tin oxide (SnO) (Pnma, no. 62) | rVV10 | bulk elastic modulus: 20 GPa; vs measured: SnO (P4/nmm): bulk modulus 35 GPa (powder, energy-dispersive X-ray diffraction under pressure)
CoRhAl2 intermetallic (P4/mmm, no. 123) | PET-OMat-S (machine-learned potential) | bulk elastic modulus: 180 GPa
hafnium tungsten antimonide (Hf3W3Sb2) (R32, no. 155) | PET-MAD-S 1.6 (machine-learned potential) | bulk elastic modulus: 172 GPa
MnAg intermetallic (Pm-3m, no. 221) | RPBE (remark: not the ground state) | bulk elastic modulus: 80 GPa
Fe3Ag (Pm-3m) | EAM (force field) | bulk elastic modulus: 112 GPa
Mg4SnN4 (P-43m) | PET-MAD-S 1.6 (machine-learned potential) | bulk elastic modulus: 116 GPa
In2Ga3AlP6 (Cm) | GFN1-xTB (tight binding) | bulk elastic modulus: 61 GPa
SnSiO4 (P21) | MACE-MPA-0 (machine-learned potential) | bulk elastic modulus: 32 GPa
MnCoPd (I4mm) | MACE-MPA-0 (machine-learned potential) (remark: doubtful: it relaxed to a cell whose proportions differ from the given one's by over 8%) | bulk elastic modulus: 130 GPa
CoPdPt (P3m1) | EAM (force field) | bulk elastic modulus: 239 GPa
CrMoC2Te2 (P2/m, no. 10) | PET-OMat-S (machine-learned potential) | bulk elastic modulus: 126 GPa
cesium lithium oxide (CsLiO) (P63/mmc, no. 194) | MACE-MPA-0 (machine-learned potential) | bulk elastic modulus: 36 GPa
NbN (Fm-3m), on the lattice of ZrN | PET-MAD-S 1.6 (machine-learned potential) | bulk elastic modulus: 211 GPa; vs measured: unstrained NbN (Fm-3m): bulk modulus 348 GPa
In3P2As (I-4m2, no. 119) | GFN1-xTB (tight binding) | bulk elastic modulus: 62 GPa
Fe2Pt3Ni3 intermetallic (P4mm, no. 99) | MACE-MPA-0 (machine-learned potential) | bulk elastic modulus: 224 GPa
Sb2Te3 (R-3m, no. 166) | PBE+D3(BJ) | bulk elastic modulus: 41 GPa; vs measured: bulk modulus 36.1 GPa (alpha, rhombohedral, powder, equation of state from earlier experiments)
mercury zinc selenide (HgZnSe2) (P3m1, no. 156) | DFT (PBE) | bulk elastic modulus: 51 GPa
K2TeCl6 (Fm-3m) | MACE-MPA-0 (machine-learned potential) | bulk elastic modulus: 9 GPa
β-tin-type InSb (I-4m2, no. 119) | DFT (PBE) | bulk elastic modulus: 46 GPa; vs measured: InSb (zincblende, F-43m): bulk modulus 47.4 GPa
Cd5MgS3Se3 (P3m1, no. 156) | PET-OMAD-S (machine-learned potential) | bulk elastic modulus: 54 GPa
CdPb3SeTe3 (Pmmm, no. 47) | PET-OMat-S (machine-learned potential) | bulk elastic modulus: 41 GPa
In2Ga2PBi3 (Pmm2) | PET-MAD-S 1.6 (machine-learned potential) | bulk elastic modulus: 42 GPa
CsCl-type AgLa (Pm-3m) | PET-OMat-S (machine-learned potential) | bulk elastic modulus: 48 GPa; vs measured: bulk modulus 48.9 GPa (270 K, from measured elastic constants)
antiperovskite Ca3GeN | SevenNet-0 (machine-learned potential) | bulk elastic modulus: 55 GPa